{"compound": "MgCdZnO₃", "space_group": "No. 164", "system": "-1% uniaxial deformation along [0001]", "method": "HSEsol", "calculated smallest direct gap [eV]": 2.638}
{"compound": "Cd₃PBrI₂", "space_group": "No. 6", "system": "with the lattice vectors of Cd₃PClI₂", "method": "DSH", "calculated smallest direct gap [eV]": 2.865}
{"compound": "ordered Mg₀.₅Zn₀.₂₅Cd₀.₂₅Te", "space_group": "No. 6", "method": "rev-vdW-DF2", "calculated smallest direct gap [eV]": 1.375}
{"compound": "AuAsO₂", "space_group": "No. 11", "system": "+1.6% (001) biaxial strain, out-of-plane dimension fixed", "method": "PBEsol", "calculated smallest direct gap [eV]": 1.792}
{"compound": "Bi₂WO₆", "space_group": "No. 41", "system": "at p = 2 GPa", "method": "HSE06", "calculated smallest direct gap [eV]": 3.126}
{"compound": "kesterite Cu₂ZnSnS₄", "system": "+3% strain along [001], no Poisson relaxation", "method": "HSE06", "calculated smallest direct gap [eV]": 1.384, "energy relative to the unstrained cell [meV/atom]": 5.396, "uniaxial stress, positive in tension [GPa]": 2.817}
{"compound": "Ga₂AlBN₄", "space_group": "No. 111", "system": "+0.75% biaxial strain parallel to (001)", "method": "HSE06", "calculated smallest direct gap [eV]": 4.236}
{"compound": "Be3ZnSe4", "space_group": "P-43m", "system": "+0.5% biaxial strain in the (110) plane", "method": "LDA+SOC", "calculated smallest direct gap [eV]": 2.418}
{"compound": "ordered AgGaSe₀.₅S₀.₅Te", "space_group": "No. 5", "method": "HSE06", "calculated smallest direct gap [eV]": 1.438}
{"compound": "Al3P2As", "space_group": "P3m1", "system": "+1.5% biaxial strain in the (0001) plane", "method": "LDA", "calculated smallest direct gap [eV]": 2.169}
{"compound": "Pb₄SnSe₃Te₂", "space_group": "No. 160", "method": "LC-ωPBE", "calculated smallest direct gap [eV]": 4.173}
{"compound": "In₅Al₂As₅P₂", "space_group": "No. 160", "method": "HSE06", "calculated smallest direct gap [eV]": 1.054}
{"compound": "Mg₃Zn₃S₂Se₄", "space_group": "No. 8", "system": "+1% uniaxial deformation along [010]", "method": "HSE06", "calculated smallest direct gap [eV]": 3.039, "energy relative to the unstrained cell [meV/atom]": 0.473, "uniaxial stress, positive in tension [GPa]": 0.641}
{"compound": "CsLi₂TeCl", "space_group": "No. 107", "method": "r2SCAN0", "calculated smallest direct gap [eV]": 4.539}
{"compound": "KSe", "space_group": "No. 71", "method": "GW (G0W0 from PBEsol)", "calculated smallest direct gap [eV]": 3.293}
{"compound": "Ba2ScO3F", "space_group": "P4/nmm", "method": "HSEsol", "calculated smallest direct gap [eV]": 5.180}
{"compound": "Zn₃S₂Se", "space_group": "No. 186", "method": "HSE06", "calculated smallest direct gap [eV]": 2.772}
{"compound": "ordered Ca₂NCl₀.₅I₀.₅", "space_group": "No. 187", "system": "-3% uniaxial deformation along [112̄0]", "method": "evGW@r2SCAN", "calculated smallest direct gap [eV]": 4.158}
{"compound": "CdS", "space_group": "No. 160", "method": "PBEsol", "calculated smallest direct gap [eV]": 1.049, "experiment": "CdS (P63mc): band gap = 2.42 eV (bulk)"}
{"compound": "ordered Cd₀.₆Hg₀.₄S", "space_group": "No. 160", "method": "PBEsol", "calculated smallest direct gap [eV]": 0.148}
{"compound": "MgGa2SeSTe2", "space_group": "P1", "method": "HSE06", "calculated smallest direct gap [eV]": 2.387}
{"compound": "AgAu₂TeSe₃Cl", "space_group": "No. 8", "method": "r²SCAN", "calculated smallest direct gap [eV]": 1.033}
{"compound": "GaAl3N4", "space_group": "P3m1", "system": "at 20 GPa", "method": "LDA", "calculated smallest direct gap [eV]": 4.034, "experiment": "Al0.75Ga0.25N (alloy, wurtzite, P63mc): band gap = 5.25 eV (film, 300 K, deep-UV photoluminescence)"}
{"compound": "Ga₂AlN₃", "space_group": "No. 157", "method": "HISS", "calculated smallest direct gap [eV]": 4.811, "experiment": "Ga2AlN3 (alloy, P63mc): band gap = 4.09 eV (film, photoluminescence peak)"}
{"compound": "ordered InP₀.₂As₀.₈", "space_group": "No. 82", "method": "GW (G0W0 from HSE06)", "calculated smallest direct gap [eV]": 0.587}
{"compound": "ordered Ga₀.₇₅Al₀.₂₅P₀.₅As₀.₅", "space_group": "No. 42", "system": "+5.4% shear deformation between [010] and [001]", "method": "HSE06", "calculated smallest direct gap [eV]": 1.896}
{"compound": "In2Al4P3As3", "space_group": "P3m1", "system": "on the lattice of Ga2Al4P3As3", "method": "r2SCANh", "calculated smallest direct gap [eV]": 2.715}
{"compound": "ramsdellite TiO₂", "space_group": "No. 62", "system": "-1.2% biaxial strain parallel to (100)", "method": "r²SCAN", "calculated smallest direct gap [eV]": 3.116, "experiment": "unstrained TiO2 (anatase, I41/amd): smallest direct gap = 3.5 eV"}
{"compound": "Au₂S", "space_group": "No. 224", "system": "at p = 2 GPa", "method": "M05-2X", "calculated smallest direct gap [eV]": 5.226}
{"compound": "ordered Mg₀.₂₅Hg₀.₂₅Zn₀.₅Se", "space_group": "No. 115", "method": "HISS", "calculated smallest direct gap [eV]": 2.105, "hole mass (harmonic mean over directions) [m_e]": 0.359, "shear modulus (Hill average) [GPa]": 23.42, "Young's modulus (Hill average) [GPa]": 62.17, "elastic constant C11 [GPa]": 97.82, "elastic constant C12 [GPa]": 31.04}
{"compound": "LiZnSbO4", "space_group": "I-4", "method": "PBEsol+D3(BJ)", "calculated smallest direct gap [eV]": 2.127}
{"compound": "Mo2WSe6", "space_group": "Cm", "system": "at 1 GPa", "method": "LDA", "calculated smallest direct gap [eV]": 1.136}